Calculated properties

## MnCo [P3m1]
PBEsol results
electronic DOS in a window of about ±0.2 eV centered on the Fermi energy: 1.442 states/eV per atom
average Fermi velocity: 2.391 10⁵ m/s
DOS spin polarization near EF: -0.49 %
maximum site-projected spin moment: 1.173 μ_B
magnetocrystalline anisotropy energy (positive for an easy axis): 0.024 meV/atom
magnetocrystalline anisotropy constant K (K > 0 for an easy axis): 0.377 MJ/m³

## Pb2FeTaO6 [P4/mmm], -3.6% biaxial strain in the (110) plane
PBEsol results
remark: not the ground state
electronic DOS in a window of about ±0.2 eV centered on the Fermi energy: 0.329 states/eV per atom
DOS spin polarization near EF: -60.77 %
maximum site-projected spin moment: 2.381 μ_B
observed: unstrained Pb2FeTaO6 (alloy, R3m): ordered moment 3.08 μB (for Fe, 10 K, neutron powder diffraction)

## Y3GeC [Pm-3m]
WC results
electronic DOS in a window of about ±0.2 eV centered on the Fermi energy: 0.439 states/eV per atom

## NbAg3 [Pm-3m]
r2SCAN results
electronic DOS in a window of about ±0.2 eV centered on the Fermi energy: 2.005 states/eV per atom
average Fermi velocity: 1.940 10⁵ m/s

## W3Si2 [P4/mbm], in the Nb3Si2 lattice
WC results
electronic DOS in a window of about ±0.2 eV centered on the Fermi energy: 0.686 states/eV per atom

## Cu2AgCl4 [P-42m], at 1 gigapascals
PBEsol results
electronic DOS in a window of about ±0.2 eV centered on the Fermi energy: 1.007 states/eV per atom

## Ti2WAl2 [C2/m], -1.2% biaxial strain in the (001) plane
optB88-vdW results
electronic DOS in a window of about ±0.2 eV centered on the Fermi energy: 0.679 states/eV per atom

## Cu7Pd3 [C2/m]
r2SCAN+D3(BJ) results
electronic DOS in a window of about ±0.2 eV centered on the Fermi energy: 0.297 states/eV per atom

## GaSc [Pnma]
r2SCAN-L results
electronic DOS in a window of about ±0.2 eV centered on the Fermi energy: 0.768 states/eV per atom

## Tl4SSe [C2/m], -2.4% biaxial strain in the (010) plane, other dimensions held
r2SCAN+rVV10 results
electronic DOS in a window of about ±0.2 eV centered on the Fermi energy: 0.083 states/eV per atom

## Ti2Co3Zn [R-3m]
HSE06 results
electronic DOS in a window of about ±0.2 eV centered on the Fermi energy: 0.686 states/eV per atom

## AgCu [P4/mmm], -2% uniaxial strain along [100]
HSE06 results
remark: doubtful: the k-mesh, or the interpolation on it, may be too coarse
electronic DOS in a window of about ±0.2 eV centered on the Fermi energy: 0.227 states/eV per atom

## Cu7Al3 [Cm]
HSE06 results
electronic DOS in a window of about ±0.2 eV centered on the Fermi energy: 0.210 states/eV per atom

## In4ZnPd [P4/mmm]
HSE06 results
electronic DOS in a window of about ±0.2 eV centered on the Fermi energy: 0.289 states/eV per atom

## Bi3Se4 [R-3m]
r2SCAN+rVV10 results
electronic DOS in a window of about ±0.2 eV centered on the Fermi energy: 0.382 states/eV per atom
c11: 49.71 GPa
c12: 62.65 GPa
c13: 25.50 GPa
c33: 32.76 GPa
c44: 19.17 GPa

## Cu5AuSn2 [Amm2]
r2SCAN results
electronic DOS in a window of about ±0.2 eV centered on the Fermi energy: 0.248 states/eV per atom